First-principles data

crystal & symmetry & case & theory & remark & result & experimental value \\
\hline
Ga$_3$AlN$_4$ & R3m & - & PBEsol & without LO-TO splitting & top optical phonon 763 cm⁻¹ & - \\
B19 TiPt & - & - & optB86b-vdW & - & density of states within about 0.2 eV of the Fermi level 1.032 states/eV per atom; mean Fermi velocity 3.279 10⁵ m/s & - \\
Mg$_2$Sc$_2$Au$_4$B & I4/mmm & - & PBEsol & - & density of states within about 0.2 eV of the Fermi level 0.560 states/eV per atom & - \\
LiS & P-6m2 & - & r2SCAN & - & volume 16.8 Å³ per atom & - \\
BaSr3Cd2Sb4 & Cm & - & PBEsol & doubtful & mean electronic relative permittivity 12.15; long-wavelength refractive index (mean over directions) 3.486 & - \\
CaGa$_3$Ge & Cm & - & LDA & doubtful: it includes the strain energy of another functional's geometry & energy of formation -0.36 eV per atom & - \\
zinc metavanadate & C2 & sheared by +1.8% between the [010] and [001] axes & PBEsol & - & calculated smallest direct gap 2.624 eV & unstrained ZnV2O6 (C2/m): smallest direct gap = 2.6 eV (powder, diffuse reflectance) \\
YAgSe2 & P-421m & - & LDA & - & mean electron mass 0.34 electron masses & - \\
Ge5SSe4 & C2/m & - & PET-MAD-S 1.6 (machine-learned potential) & - & volume 21.9 Å³ per atom & - \\
LaLuTa$_2$O$_8$ & C2 & - & r2SCAN & without LO-TO splitting & top optical phonon 815 cm⁻¹ & - \\
In$_4$PAs$_3$ & C2/m & - & AM05 & doubtful: it includes the strain energy of another functional's geometry & energy of formation -0.03 eV per atom & - \\
PtTe2 & P-3m1 & - & HSE06 & - & density of states within about 0.2 eV of the Fermi level 0.312 states/eV per atom; mean Fermi velocity 5.389 10⁵ m/s & - \\